WAl (space group P4/nmm), on the lattice of WSi | DFT (r2SCAN) | average distance from each atom to its closest neighbor 2.612 angstrom | average distance from the Al site to its 14 nearest neighbors 2.811 angstrom
ZnHf2N (space group C2/m, #12) | DFT (LDA) | density of electronic states g(E) within roughly 0.4 eV on either side of the Fermi level 0.430 states/eV per atom
aluminium vanadate (space group F-43m, #216) | DFT (LDA) (remark: doubtful) | direction-averaged hole mass m_h (harmonic mean) 1.764 m₀
CoPdNi4 (space group Cmmm), +0.75% biaxial strain in the (001) plane | DFT (PBEsol) | density of electronic states g(E) within roughly 0.2 eV on either side of the Fermi level 1.379 states/eV per atom | near-E_F spin polarization -79.14 % | max. atomic spin moment m_s 1.860 Bohr magnetons | energy relative to the unstrained structure 1.107 meV atom⁻¹ | average in-plane stress (σ_xx + σ_yy)/2 (tensile > 0) 2.033 GPa
AgYF4 (space group P4/mmm, #123) | DFT (PBEsol) | m_e* 0.55 m₀
pyrochlore lutetium titanate, P = 6 GPa | HSE06+BSE | n(589 nm) with excitonic effects 2.424
YbTl2Cl4 (space group I4/mmm, #139), using the Cs2YbCl4 cell parameters | DFT (r2SCAN) | average distance from each atom to its closest neighbor 2.900 angstrom | average distance from the Tl site to its 9 nearest neighbors 3.710 angstrom
InCd2LiSe4 (space group I-42m, #121) | N12 | mean atomic volume 27 Å³ per atom
WTi2Mg (space group P4/mmm, #123) | DFT (PBEsol) | mean atomic volume 17 Å³ per atom
Mo4Nb3Ta (space group Pmmm, #47), uniaxial [010] strain of +1.6%, laterally clamped | hybrid DFT (HSE06) | frequency of the lowest Γ-point optical mode (negative values denote imaginary frequencies) 92.33 cm-1
AlIrMnTa (space group F-43m, #216), [111] axis strained uniaxially by +1.5% | hybrid DFT (HSE06) | mean atomic volume 14 Å³ per atom
PbCdSSe (space group P-6m2, #187) | DFT (LDA) | elastic modulus C13 54.13 GPa | elastic modulus C33 134.5 GPa | elastic modulus C44 13.35 GPa | Voigt-Reuss-Hill Poisson ratio ν_VRH 0.381 | polycrystalline longitudinal elastic wave velocity v_l 3.533 km/s | polycrystalline shear wave velocity 1.547 km/s
Ge5C (space group I-4m2, #119) | DFT (r2SCAN) | mean atomic volume 19 Å³ per atom
PdPtBr6 (space group R-3) | DFT (r2SCAN) (remark: doubtful: a missing or small moment may come from starting with too little spin, or none) | formation energy -0.4 eV atom⁻¹
In4NiCoY2 (space group Amm2, #38) | DFT (PBEsol) | K_0 92 GPa
GaTeCl (space group P2_1/m, #11) | r²SCAN+D3(BJ)-ATM+SOC | mean atomic volume 30 Å³ per atom [experiment: GaTeCl (Pnnm): volume = 28.80 Å³/atom (diffraction)]
TiS (space group P63/mmc), +3% shear strain between [11-20] and [1-100] | DFT (PBEsol) | frequency of the lowest Γ-point optical mode (negative values denote imaginary frequencies) 251.5 cm-1
TlRu2Sc3 (space group P4/mmm, #123), using the Sc3Ru2Al cell parameters | SG4 | frequency of the lowest Γ-point optical mode (negative values denote imaginary frequencies) 78.50 cm-1
OsTi2 (space group P-3m1, #164) | DFT (PBEsol) | mean atomic volume 15 Å³ per atom
PdNiGe (space group P4/nmm), +1.5% uniaxial strain along [110] | rev-vdW-DF2 | mean atomic volume 14 Å³ per atom
InSc2Y2N5 (space group Immm, #71) | DFT (PBEsol) (remark: without LO-TO splitting) | highest optical phonon frequency at Γ 602 cm-1
TaMoVO6 (space group P4_2nm, #102) | PBEsol+DMFT (remark: not the ground state) | max. long-lived d moment (PM state) 1.954 Bohr magnetons | largest instantaneous d-shell magnetic moment 2.191 Bohr magnetons
Hg4ZnS4Te (space group Imm2), on the lattice of Cd4ZnS4Te | r²SCANh | theoretical minimum direct band gap 0.220 eV
In3NAsSb (space group P3m1, #156), [1-100] axis strained uniaxially by -1% | DFT (PBEsol) (remark: doubtful) | electron-phonon coupling constant λ 0.435 | electronic MFP λ_e (T = 300 K) 5.726 nm
MgHgPb2P4 (space group I-4) | DFT (r2SCAN) | frequency of the lowest Γ-point optical mode (negative values denote imaginary frequencies) 43.69 cm-1 | lattice thermal conductivity parallel to c (300 K) 3.762 W/m-K
NiPt2Mo (space group P4/mmm, #123) | HSE12s (remark: doubtful) | frequency of the lowest Γ-point optical mode (negative values denote imaginary frequencies) 104.1 cm-1
PdMgSrGe2 (space group I-4m2, #119) | DFT (r2SCAN) | formation energy -0.6 eV atom⁻¹
LaNa2Ba (space group P4/mmm, #123) | DFT (r2SCAN) (remark: without LO-TO splitting) | highest optical phonon frequency at Γ 131 cm-1
AlFeLa2O6 (space group I4/m, #87), +3% biaxial strain parallel to (001), zero out-of-plane strain | DFT (PBEsol) (remark: not the ground state) | frequency of the lowest Γ-point optical mode (negative values denote imaginary frequencies) -100.2 cm-1
ZnPtBa (space group P-6m2, #187) | BLYP (remark: without LO-TO splitting) | highest optical phonon frequency at Γ 160 cm-1
MoRuV6 (space group P4/mmm, #123) | optB88-vdW | density of electronic states g(E) within roughly 0.2 eV on either side of the Fermi level 0.953 states/eV per atom
B1 indium nitride, [111] axis strained uniaxially by -0.5% | HISS | theoretical minimum direct band gap 3.020 eV | energy relative to the unstrained structure 0.348 meV atom⁻¹ | uniaxial normal stress (compression negative) -1.831 GPa [experiment: unstrained InN (P63mc): band gap = 0.7 eV (300 K, direct)]